| formula | space group | case | functional | remark | result | measured |
|---|---|---|---|---|---|---|
| W2Pt3Pd | Pmm2 | (110) surface, 4.5 Å film | DFT (PBEsol) | - | workfunction 5.18 eV | - |
| Ga3BAs4 | P1 | Te substituting for B, 1 in 4 | HSE06 hybrid DFT | - | calculated largest Eg near the Fermi energy 0.571 eV; calculated energy gap between occupied and unoccupied states 0.571 eV; total spin magnetic moment of the cell 1 μB; largest local spin magnetic moment μ_spin 0.243 μB | - |
| Ta4Rh5In | P4/mmm | (110) surface, 6.1 Å film | DFT (PBEsol) | - | workfunction 4.55 eV | - |
| rhombohedral MgTi₂C | R3m | P on the C site (PC), 1 in every 7 substituted | DFT-LDA | - | near-Fermi-level density of states (DOS, window half-width ≈ 0.4 eV) 0.748 states/eV per atom | - |
| rhombohedral RbLi₂AsCl₆ | R3̄ | - | MS-B86bl | - | hole effective mass (harmonic mean over directions) 4.820 m_e | - |
| Nb4Mo3Fe | Pmmm | - | DFT (PBEsol) | - | total magnetic moment per atom 0.04 μB per atom | - |
| monoclinic Zr₆C₃N₂(110) surface | C2/m | 4.7 Å thick layer | r2SCAN meta-GGA | - | surface formation energy 2.55 J/m2 | - |
| trigonal MgZn₂P₂(112̄0) surface | P3̄m1 | 9.8 Å thick layer | LAK | - | calculated direct band gap 1.337 eV | - |
| Ag5CuSn2 | Fmm2 | Ni substituting for Ag (site 2 of 5), 1 in 20 | r2SCAN meta-GGA | - | near-Fermi-level density of states (DOS, window half-width ≈ 0.4 eV) 0.298 states/eV per atom | - |
| chalcopyrite AgGaSe2 | I-42d | Al substituting for Ga, 1 in 10 | r2SCAN0 | - | calculated largest Eg near the Fermi energy 2.542 eV; calculated energy gap between occupied and unoccupied states 2.542 eV | undoped AgGaSe2 (chalcopyrite, I-42d): band gap = 1.8 eV (298 K) |
| tetragonal Fe₈Si | I4/mmm | - | r2SCAN meta-GGA | doubtful: it relaxed to a cell whose proportions differ from the given one's by over 8%; without LO-TO splitting | maximum zone-center phonon frequency (no LO-TO splitting) 338 cm⁻¹ | - |
| hexagonal Mg₂Ga | P6̄2m | - | r2SCAN meta-GGA | - | unit-cell parameter a 7.763 Å; c lattice constant 3.391 Å; density 3.331 g/cm³; nearest-neighbor distance averaged over all atoms 2.833 Å; minimum interatomic distance 2.749 Å | Mg2Ga (P-62c): density = 3.25 g/cm³ (single crystal, X-ray density) |
| monoclinic NiPSe₃ | C2/m | freestanding sheet, 2-layer stack | HSE06 hybrid DFT | not the ground state | ionization potential (IP) 5.73 eV | - |
| tetragonal ThNCl(100) surface | P4/nmm | 12.1 Å thick layer | HSE12+SOC | - | calculated band gap Eg 3.90 eV | bulk ThNCl (P4/nmm): band gap = 3.79 eV (UV-vis diffuse reflectance) |
| Sc4Rh8Zn2InGe | C2/m | - | HSE06 hybrid DFT | - | calculated band gap Eg 0.00 eV | - |
| La2FeZnC | P4/mmm | Ni substituting for Zn, 1 in 6 | DFT (PBEsol) | - | substitution energy 0.49 eV | - |
| perovskite ZnGeO₃ | Pnma | Pt on the Zn site (PtZn), 1 in every 8 substituted | HSE06 hybrid DFT | doubtful: it includes the strain energy of another functional's geometry | substitution energy 4.85 eV | - |
| PNF2 | Cmc21 | As substituting for P, 1 in 8 | DD-RSH-CAM | - | calculated largest Eg near the Fermi energy 9.882 eV; calculated energy gap between occupied and unoccupied states 9.882 eV | - |
| Sc₂O₂ClBr | - | Se on the Br site (SeBr) in a sheet, 1 in every 4 substituted | MS-PBEl | doubtful: it includes the strain energy of another functional's geometry | substitution energy 2.28 eV | - |
| orthorhombic Pb₅Sn₃Te₈ | Cmmm | neutral vacancy on the Te sublattice (VTe) (site 1 of 5), supercell of 32 atoms | DFT (PBEsol) | - | calculated energy gap between occupied and unoccupied states 0.033 eV | - |
| tetragonal ordered Sc₀.₆₂₅Al₀.₃₇₅N | P4mm | - | r2SCAN meta-GGA | - | formation enthalpy -1.80 eV per atom | - |
| In5GaP4Sb2 | C222 | neutral In vacancy (site 1 of 3), 24-atom cell | HSE06 hybrid DFT | - | calculated energy gap between occupied and unoccupied states 0.000 eV | - |
| tetragonal BaSr₂Ca₃ | P4/mmm | - | MS1 | - | near-Fermi-level density of states (DOS, window half-width ≈ 0.4 eV) 1.394 states/eV per atom | - |
| Cd4STe3 | R3m | neutral Cd vacancy (site 3 of 4), 32-atom cell | r2SCAN meta-GGA | - | mean radial displacement of the defect's first coordination shell (positive outward) -0.004 Å; maximum change in position of a host atom 0.389 Å | - |